Calculated properties

r²SCAN+rVV10 predicts that AgCsHgTe₂ [Pnma] (no spin) has a volume of 34 A^3/atom.
r²SCAN+U+rVV10 gives InMoI2Br4 [Pmma] a volume of 34 A^3/atom.
r²SCAN+rVV10 predicts that Br₅KTi [R32] has a volume of 31 A^3/atom.
DFT (PBE) gives CsCuHfTe₃ [Cmcm] a volume of 33 A^3/atom.
r2SCAN meta-GGA predicts that AuP₃Si₂ [Imm2] has a volume of 19 A^3/atom.
r2SCAN meta-GGA predicts that Be₃N₃Zr [P6̄m2] has a volume of 8 A^3/atom.
DFT (PBE) gives Ni₂Si₂Tb [I4/mmm] a volume of 15 A^3/atom. As measured, Ni2Si2Tb (I4/mmm) has a volume of 14.95 Å³/atom (diffraction).
DFT (PBE) predicts that KMn2F6 [Fm-3m] has a volume of 15 A^3/atom.
DFT (PBE) gives AgCl₆Cs₂Ir [Fm3̄m] a volume of 28 A^3/atom.
r2SCAN meta-GGA predicts that Au₂BaO₄ [I4₁/a] has a volume of 15 A^3/atom. Measurements on it find a volume of 15.14 Å³/atom (diffraction).
r2SCAN meta-GGA predicts that Co₃Fe₂Zr [P6/mmm] has a volume of 13 A^3/atom.
r²SCAN+rVV10 predicts that LaPS₄Th₂ [P2₁/c] has a volume of 24 A^3/atom.
r2SCAN meta-GGA gives CaMn₂N₃ [P3₁12] a volume of 11 A^3/atom.
r²SCAN+rVV10 predicts that Cs3CuO3 [P63/m] has a volume of 25 A^3/atom.
DFT (PBE) predicts that HfLuNbO₆ [C2/c] has a volume of 13 A^3/atom.
r2SCAN meta-GGA gives NaZn2AlS4 [I-42m] a volume of 21 A^3/atom.